First-principles data

With PBEsol, we obtain for YPdAs (No. 216) (remark: without LO-TO splitting) a highest-frequency Γ mode without LO–TO splitting of 191 cm-1.

With RS-DDH, we obtain for SrGeP2O8 (No. 12) (+1% uniaxial deformation along [010]) a theoretical min. direct gap of 8.346 eV.

With rVV10, we obtain for AgBO2 (C2/c) a theoretical VBM–CBM gap of 1.50 eV.

Calculations on CaCdCu4 (No. 216) with PBEsol yield a ΔH_f of -0.14 eV atom⁻¹.

Calculations on Nb4Al3 (No. 191) with HSE06 yield a ΔH_f of -0.35 eV atom⁻¹.

Calculations on 2H-WSe2 (P63/mmc) with GFN1-xTB (tight binding) (remark: without LO-TO splitting) yield a highest-frequency Γ mode without LO–TO splitting of 311 cm-1. Measurements on it find a highest zone-centre phonon of 310 cm⁻¹ (resonant Raman scattering).

Calculations on TiVRhPt (No. 47) with PBEsol yield an atomic volume of 14.1 Å3/atom.

Calculations on LaBiCu2O2Te2 (P4mm) (on the lattice of LaYCu2O2Te2) with PBEsol yield a theoretical VBM–CBM gap of 0.20 eV.

With PBEsol+SOC, we obtain for BaRhCoSb2 (No. 119) a theoretical VBM–CBM gap of 0.00 eV.

Calculations on InB4P5 (No. 44) with OFR2 yield a ΔH_f of -0.20 eV atom⁻¹.

With r2SCAN, we obtain for MgCd2S3 (No. 164) ((0001) in-plane biaxial strain of +4.5%) a strain along the (0001) plane normal of -3.331 %.

With SevenNet-l3i5+D3(BJ) (machine-learned potential), we obtain for Ag2O3 (silver sesquioxide) (No. 43) (-1.5% uniaxial deformation along [001]) an atomic volume of 12.7 Å3/atom. In experiments on unstrained Ag2O3 (Fdd2), the volume is 12.36 Å³/atom (diffraction).